ordered GaP0.5Sb0.5(11-20) in P3m1, 8.1 Å film by DFT-PBEsol → calculated smallest direct gap 1.313 eV
manganese phosphorus trisulfide in C2/m, free-standing 2D crystal, 2 layers by rVV10 (remark: not the ground state) → electron affinity χ 5.37 eV
Hf3Ge3N8 in Imm2, C_{N} defect (next to 2 Ge and 2 Hf), 1 in 16 by DFT-PBEsol → ΔE_sub 3.54 eV
GaAlAs2 in Pmn21, (100) surface, 6.1 Å film by DFT-PBE → calculated smallest direct gap 1.316 eV
Co2NiSi6(11-20) in P-3m1, 5.7 Å film by DFT-PBE → mean distance to the closest neighbouring atom 2.303 Å, film thickness measured between the outermost atomic centers 3.885 Å, minimum interatomic distance 2.282 Å
zinc-blende GaAs in F-43m by PET-MAD-S 1.6 (machine-learned potential) → mean atomic volume 22.8 A^3/atom [observed: volume 22.59 Å³/atom (diffraction)]
Sc2GaN3 in Cmc21 by DFT-PBEsol (remark: doubtful) → static dielectric constant 27.5
corundum-type indium oxide in R-3c by PET-OMat-S (machine-learned potential) → mean atomic volume 13.3 A^3/atom [observed: volume 12.61 Å³/atom (diffraction)]
Mn2CoAu in P4/mmm by DFT-PBEsol (remark: not the ground state) → K0 165 GPa
ZrTiSe4 in P2/m, sheet, 2 layers by PBE+D3(BJ) → electron work function 5.34 eV
ordered RbCd4As0.5P2.5 in P2/m by DFT-PBE → mean atomic volume 26.4 A^3/atom
In6P3SbAs2(10-10) in P31m, 6.4 Å film by DFT-PBEsol → γ_surf 0.55 J/m2
InGa3As4 in P-4m2, neutral Ga-on-As antisite (next to 2 Ga and 2 In), 32-atom cell, from the pure elements by MACE-MPA-0 (machine-learned potential) → formation enthalpy 1.09 eV
ordered Al0.25In0.25Ga0.5Sb in Pm by PET-MAD-S 1.6 (machine-learned potential) → mean atomic volume 30.6 A^3/atom
cubic indium nitride(110), 3.6 Å film by RPBE (remark: doubtful: it includes the strain energy of another functional's geometry) → γ_surf 0.91 J/m2
Mg3STe2 in P-3m1 by revPBE+D3(BJ) → calculated smallest direct gap 1.329 eV
SnPb3SSe2Te in Pmmm, neutral Te-on-S antisite, 32-atom cell, from the pure elements by rSCAN (remark: doubtful: it includes the strain energy of another functional's geometry) → formation enthalpy 0.94 eV
ordered TiSi0.5Ge0.5 in Pmmm, neutral Ti_{Si} defect, 32-atom cell, from the pure elements by DFT-PBE → formation enthalpy 0.70 eV
InGaS3(010) in Cc, 13.3 Å film by AM05 → ionization potential (IP) 5.79 eV
inverse Heusler Mn2CoSi in F-43m, (110) surface, 4.0 Å film by DFT-PBE → γ_surf 2.29 J/m2
Y2AlSi2 in C2/m, neutral V_{Al} defect, under +1.5% of biaxial strain in the (001) plane, 35-atom cell by DFT-PBEsol → average nearest-neighbor outward relaxation at the defect site -0.027 Å, maximum host-atom displacement 0.046 Å
hexagonal-diamond Ge in P63/mmc by DFT-r2SCAN → calculated HOMO-LUMO gap 0.079 eV
Pb2ZrTiO6 in P4mm, N substituting for O (next to 1 Zr), 1 in 24 by SevenNet-l3i5 (machine-learned potential) → ΔE_sub 4.53 eV
CoPd(11-20) in P-6m2, 9.3 Å film by DFT-PBEsol → mean distance to the closest neighbouring atom 2.435 Å, film thickness measured between the outermost atomic centers 8.106 Å, minimum interatomic distance 2.296 Å